Calculated properties

Compound  Symmetry  System  Method  Atomic volume [Å³/atom]  observed
rhombohedral C₂HfSi  No. 160  +2.25% uniaxial strain along [0001]  PET-OMAD-S (machine-learned potential)  13.2  -
tetragonal Cd₄MgSe₅  No. 82  -  DFT-r2SCAN  28.3  -
In2GeTe4  I-4m2  -  DFT-r2SCAN  30.6  -
C6H5ClN2O2  Pc  at 2 GPa  rVV10  9.5  C6H5ClN2O2 (Pc) at ambient pressure: volume 11.31 Å³/atom (293 K, diffraction)
monoclinic CrO₁₂W₃  No. 8  at 5 GPa  rev-vdW-DF2  13.2  -
U2CoS5  C2/c  +4.5% biaxial strain in the (001) plane  DFT-PBEsol  18.4  -
ScPtNS  P4/mmm  -  DFT-PBEsol  14.0  -
La4Y2Ge3Se3  C2/m  -  DFT-r2SCAN  28.5  -
cubic AlBaCuH₆  No. 216  -  r2SCAN+D4  11.5  -
monoclinic Ni₆SnSr₂  No. 12  +0.5% uniaxial strain along [100]  SevenNet-l3i5 (machine-learned potential)  17.0  -
Ga3Se2S  P3m1  -  DFT (LDA)  22.6  -
orthorhombic Hf₂MoN₂V  No. 38  -  DFT-PBEsol  13.1  -